| Compound | Theory | Electronic permittivity | experiment |
|---|---|---|---|
| aluminium antimonide (AlSb) | r2SCAN | 10.15 | electronic permittivity = 10.24 |